Simulation summary

r²SCAN predicts that TbTiGe [I4/mmm] (no spin) has a bulk modulus B of 92 GPa.
r²SCAN+DMFT at 600 K with a fixed double counting, paramagnetic predicts that ThCr2Si2-type KNi2Se2 [No. 139] (double counting: fixed, kelvin: 600) has an Eg (DMFT, paramagnetic) of 0.0 eV. Experiment gives KNi2Se2 (I4/mmm) a band gap of 0 eV (a metal, no gap).
r²SCAN gives YMn2Pd9 [P4/mmm] a highest magnetic moment on any atom of 4.19 μ_B, a magnetization of 0.00 T, a magnitude of the spin polarization at the Fermi level of 0.00 % and an energy change from FM to the most stable non-FM ordering of -8 meV per magnetic atom.
r²SCAN predicts that the (010) surface of NaC6H3O4N2·2H2O [P-1] has a surface formation energy of 0.17 J m-2.
r²SCAN gives 6H-BaTcO3 [No. 194] (non-spin-polarized) an E_f of -2.30 eV atom⁻¹.
r²SCAN predicts that tricopper silicide [No. 194] has a modulus of rigidity of 64 GPa and an elastic modulus (E) of 169 GPa.
r²SCAN gives L12-ordered CoPt3 a modulus of rigidity of 97 GPa and an elastic modulus (E) of 257 GPa.
r²SCAN predicts that the (112) facet of iridium silicide Ir3Si [No. 140] has a surface formation energy of 2.72 J m-2.
the RPA on formation and cohesion (on r²SCAN's orbitals) gives LiTcO4·3H2O [P63mc] an E_coh (RPA) of 3.91 eV atom⁻¹ and a formation energy E_f at the RPA level of -1.275 eV atom⁻¹.
r²SCAN predicts that the (110) surface of ThHg2Sn [Fm-3m] has a WF of 3.86 eV.
r²SCAN predicts that the rubidium lithium cadmium oxide RbLiCdO2 [No. 12] has a modulus of rigidity of 15 GPa and an elastic modulus (E) of 42 GPa.
HSE06 gives chalcopyrite lithium indium ditelluride [No. 122] a Young's modulus E from the HSE06 hybrid functional of 32 GPa, a G_HSE06 of 12 GPa and a bulk modulus of elasticity of 26.3 GPa.
r²SCAN gives Ca2NdNbO6 [Pc] (remark: 4f moments left out) a net magnetization of 0.00 μ_B/atom.
r²SCAN predicts that the (110) facet of barium platinum arsenide BaPt2As2 [No. 139] has a surface formation energy of 0.66 J m-2.
r²SCAN predicts that the barium nickel germanide BaNiGe2 [No. 63] has a bulk modulus B of 68 GPa.
r²SCAN+U predicts that the titanium vanadium oxide TiV2O4 [No. 65] has a modulus of rigidity of 81 GPa and an elastic modulus (E) of 200 GPa.
the RPA on the spins' coupling (on r²SCAN+U's orbitals) gives PbSb2O6-type manganese(II) antimonate (remark: too small to rank the orders) a RPA ferromagnetic stabilization energy of -2 meV per magnetic atom.
AFQMC on cohesion (against r²SCAN) predicts that B3 argentous fluoride has a ΔE_coh (AFQMC − DFT) of -0.03 eV atom⁻¹.
diffusion Monte Carlo on cohesion (with LDA's fixed nodes, against r²SCAN+rVV10) gives alpha-tellurium(IV) oxide a cohesive energy correction ΔE_coh from diffusion quantum Monte Carlo of -0.33 eV atom⁻¹.
r²SCAN predicts that intermetallic ScAu2 [No. 139] has a net magnetization of 0.00 μ_B/atom.
r²SCAN predicts that the (131) facet of Sc4SiS2 [No. 36] has a surface formation energy of 1.08 J m-2.
r²SCAN+rVV10 predicts that the (0001) facet of SbSiTe3 [No. 148] has an ionization potential (IP) of 4.95 eV.
PBEsol+DMFT at 600 K with U = 10 eV, paramagnetic gives the magnesium manganese titanium oxide MgMnTi2O6 [No. 146] (u: 10.0, double counting: following, bands: pbesol, kelvin: 600) an Eg (DMFT, paramagnetic) of 3.12 eV, a largest long-time local moment (z component, paramagnetic DMFT) of 4.84 μ_B and a largest unscreened (instantaneous) local moment along one axis within DMFT of 4.86 μ_B.
r²SCAN gives the bismuth molybdenum oxide BiMoO4 [No. 33] an E_f of -1.78 eV atom⁻¹.